{"compound": "A15 V3Sb", "space_group": "No. 223", "method": "DFT-r2SCAN", "remark": "doubtful", "DOS within ~0.2 eV of EF [states/eV per atom]": 0.489}
{"compound": "rock-salt TiN", "space_group": "Fm-3m", "method": "PW91", "DOS within ~0.2 eV of EF [states/eV per atom]": 0.428, "Fermi-surface average of vF [10⁵ m/s]": 6.977}
{"compound": "MoCu", "space_group": "P4/mmm", "method": "DFT (LDA)", "DOS within ~0.2 eV of EF [states/eV per atom]": 0.679, "Fermi-surface average of vF [10⁵ m/s]": 5.825, "directionally averaged bare plasma frequency [eV]": 7.662, "free-carrier plasma energy in the ab plane [eV]": 8.785, "ωp ∥ c [eV]": 4.666, "direction-averaged resistivity scaling figure of merit (ρ0λ) [10⁻¹⁶ Ω m²]": 5.952}
{"compound": "Be", "space_group": "No. 194", "system": "-2.4% uniaxial strain along [0001]", "method": "DFT-r2SCAN", "DOS within ~0.2 eV of EF [states/eV per atom]": 0.061, "directionally averaged bare plasma frequency [eV]": 6.287, "free-carrier plasma energy in the ab plane [eV]": 6.728, "ωp ∥ c [eV]": 5.297, "direction-averaged resistivity scaling figure of merit (ρ0λ) [10⁻¹⁶ Ω m²]": 16.93, "ab-plane ρ × λ [10⁻¹⁶ Ω m²]": 15.18}
{"compound": "L12 ZrIr3", "space_group": "Pm-3m", "system": "+1.5% biaxial strain in the (001) plane", "method": "DFT (LDA)", "DOS within ~0.2 eV of EF [states/eV per atom]": 0.667, "Fermi-surface average of vF [10⁵ m/s]": 5.379, "energy difference ΔE with respect to the unstrained lattice [meV/atom]": 8.919, "average in-plane normal stress (+ tensile, − compressive) [GPa]": 6.336}
{"compound": "HfZr2CN2", "space_group": "No. 107", "method": "DFT-PBEsol", "DOS within ~0.2 eV of EF [states/eV per atom]": 0.247}
{"compound": "HfVWC2", "space_group": "R3m", "method": "DFT-PBE", "DOS within ~0.2 eV of EF [states/eV per atom]": 0.323}
{"compound": "Ta2Si", "space_group": "No. 140", "system": "at 4 GPa", "method": "DFT (LDA)", "DOS within ~0.2 eV of EF [states/eV per atom]": 0.552}
{"compound": "α-YC2", "system": "+0.75% shear strain between [001] and [100]", "method": "DFT (LDA)", "DOS within ~0.2 eV of EF [states/eV per atom]": 0.245, "Fermi-surface average of vF [10⁵ m/s]": 9.769, "energy difference ΔE with respect to the unstrained lattice [meV/atom]": -0.004, "τ [GPa]": -0.002}
{"compound": "rock-salt YS", "space_group": "Fm-3m", "method": "LDA (VWN)", "DOS within ~0.2 eV of EF [states/eV per atom]": 0.439, "Fermi-surface average of vF [10⁵ m/s]": 9.017}
{"compound": "Ir", "system": "+3.6% uniaxial strain along [001], other dimensions held", "expt.": "Ir (Fm-3m): product of resistivity and mean free path = 3.8 10⁻¹⁶ Ω m² (film, 295 K, by Fuchs' model, Fuchs-Sondheimer fit of resistivity against thickness)", "method": "DFT-r2SCAN", "DOS within ~0.2 eV of EF [states/eV per atom]": 0.931, "Fermi-surface average of vF [10⁵ m/s]": 7.826, "directionally averaged bare plasma frequency [eV]": 10.37, "free-carrier plasma energy in the ab plane [eV]": 10.30, "ωp ∥ c [eV]": 10.50, "direction-averaged resistivity scaling figure of merit (ρ0λ) [10⁻¹⁶ Ω m²]": 3.834}
{"compound": "Heusler YPd2In", "system": "on the lattice of YAu2In", "method": "DFT-r2SCAN", "DOS within ~0.2 eV of EF [states/eV per atom]": 0.494, "Fermi-surface average of vF [10⁵ m/s]": 7.051}
{"compound": "MgBNi3", "space_group": "No. 221", "method": "DFT-PBEsol", "DOS within ~0.2 eV of EF [states/eV per atom]": 0.748, "Hill shear modulus [GPa]": 52.03, "E_VRH [GPa]": 141.3, "C11 [GPa]": 343.4, "C12 [GPa]": 77.25, "C44 [GPa]": 24.38}
{"compound": "epsilon-TiH2", "space_group": "No. 139", "system": "+3.38% shear strain between [001] and [110]", "method": "DFT (LDA)", "DOS within ~0.2 eV of EF [states/eV per atom]": 0.378, "Fermi-surface average of vF [10⁵ m/s]": 2.434, "directionally averaged bare plasma frequency [eV]": 3.196, "direction-averaged resistivity scaling figure of merit (ρ0λ) [10⁻¹⁶ Ω m²]": 14.70, "energy difference ΔE with respect to the unstrained lattice [meV/atom]": 0.297, "τ [GPa]": 0.771}
{"compound": "RhPtRuAl3", "space_group": "No. 99", "method": "DFT-r2SCAN", "DOS within ~0.2 eV of EF [states/eV per atom]": 0.202}
{"compound": "L1₂-ordered Pt3Ag", "method": "PBE+SOC", "remark": "doubtful", "DOS within ~0.2 eV of EF [states/eV per atom]": 0.953}
{"compound": "CsCl-type MgAu", "method": "DFT-PBE", "DOS within ~0.2 eV of EF [states/eV per atom]": 0.280, "Fermi-surface average of vF [10⁵ m/s]": 12.98}
{"compound": "D022 TiAl3", "space_group": "I4/mmm", "method": "DFT-PBE", "DOS within ~0.2 eV of EF [states/eV per atom]": 0.430, "Fermi-surface average of vF [10⁵ m/s]": 4.650}
{"compound": "NaCl-type LaSb", "system": "-3% biaxial strain in the (001) plane, other dimensions held", "method": "DFT (LDA)", "DOS within ~0.2 eV of EF [states/eV per atom]": 0.178, "Fermi-surface average of vF [10⁵ m/s]": 5.688, "energy difference ΔE with respect to the unstrained lattice [meV/atom]": 35.53, "average in-plane normal stress (+ tensile, − compressive) [GPa]": -6.220}
{"compound": "Ta2WCN2", "space_group": "No. 187", "method": "DFT-PBEsol", "DOS within ~0.2 eV of EF [states/eV per atom]": 0.271, "Hill shear modulus [GPa]": 216.8, "E_VRH [GPa]": 540.3, "C11 [GPa]": 614.3, "C12 [GPa]": 262.5, "C13 [GPa]": 168.4}
{"compound": "GaAlAs2", "space_group": "No. 166", "method": "DFT-PBEsol", "DOS within ~0.2 eV of EF [states/eV per atom]": 0.493, "Fermi-surface average of vF [10⁵ m/s]": 7.388, "Hill shear modulus [GPa]": 20.49, "E_VRH [GPa]": 56.83, "C11 [GPa]": 112.0, "C12 [GPa]": 65.18}
{"compound": "LaRu2P2", "space_group": "No. 139", "method": "DFT-r2SCAN", "DOS within ~0.2 eV of EF [states/eV per atom]": 0.514, "directionally averaged bare plasma frequency [eV]": 4.358, "free-carrier plasma energy in the ab plane [eV]": 3.892, "ωp ∥ c [eV]": 5.166, "direction-averaged resistivity scaling figure of merit (ρ0λ) [10⁻¹⁶ Ω m²]": 13.86, "ab-plane ρ × λ [10⁻¹⁶ Ω m²]": 18.64}
{"compound": "hexagonal TaB2", "system": "+5.4% shear strain between [1-100] and [0001]", "method": "WC", "DOS within ~0.2 eV of EF [states/eV per atom]": 0.315, "Fermi-surface average of vF [10⁵ m/s]": 8.831}
{"compound": "TaRe2", "space_group": "No. 164", "method": "DFT-r2SCAN", "DOS within ~0.2 eV of EF [states/eV per atom]": 0.717, "Fermi-surface average of vF [10⁵ m/s]": 6.376}
{"compound": "rock-salt NbC", "space_group": "No. 225", "expt.": "shear modulus = 188 GPa (B1, 300 K), Young's modulus = 580 GPa, C11 = 620 GPa (rock salt, single crystal), C12 = 200 GPa (rock salt, single crystal)", "method": "DFT-PBEsol", "DOS within ~0.2 eV of EF [states/eV per atom]": 0.360, "Fermi-surface average of vF [10⁵ m/s]": 8.180, "Hill shear modulus [GPa]": 215.0, "E_VRH [GPa]": 527.5, "C11 [GPa]": 717.5, "C12 [GPa]": 124.1}
{"compound": "AlB2-type TiB2", "method": "DFT (LDA)", "DOS within ~0.2 eV of EF [states/eV per atom]": 0.123}
{"compound": "Hf2TiCN2", "space_group": "P3m1", "method": "PW91", "DOS within ~0.2 eV of EF [states/eV per atom]": 0.302}
{"compound": "rock-salt HfC", "space_group": "Fm-3m", "system": "+1.5% shear strain between [001] and [110]", "method": "DFT-PBE", "DOS within ~0.2 eV of EF [states/eV per atom]": 0.138, "energy difference ΔE with respect to the unstrained lattice [meV/atom]": 1.567, "τ [GPa]": 2.662}
{"compound": "VWCP", "space_group": "No. 160", "method": "LAK", "DOS within ~0.2 eV of EF [states/eV per atom]": 0.487, "Fermi-surface average of vF [10⁵ m/s]": 3.665}
{"compound": "CsCl-type AuY", "method": "AM05", "DOS within ~0.2 eV of EF [states/eV per atom]": 0.613, "Fermi-surface average of vF [10⁵ m/s]": 5.992, "directionally averaged bare plasma frequency [eV]": 5.364, "direction-averaged resistivity scaling figure of merit (ρ0λ) [10⁻¹⁶ Ω m²]": 11.80}
{"compound": "beta′-MgAg", "method": "optB88-vdW", "DOS within ~0.2 eV of EF [states/eV per atom]": 0.282, "Fermi-surface average of vF [10⁵ m/s]": 12.89, "directionally averaged bare plasma frequency [eV]": 8.554, "direction-averaged resistivity scaling figure of merit (ρ0λ) [10⁻¹⁶ Ω m²]": 9.148}
{"compound": "shandite-type Ni3Sn2S2", "space_group": "No. 166", "system": "at 7.5 GPa", "method": "DFT-r2SCAN", "DOS within ~0.2 eV of EF [states/eV per atom]": 0.406}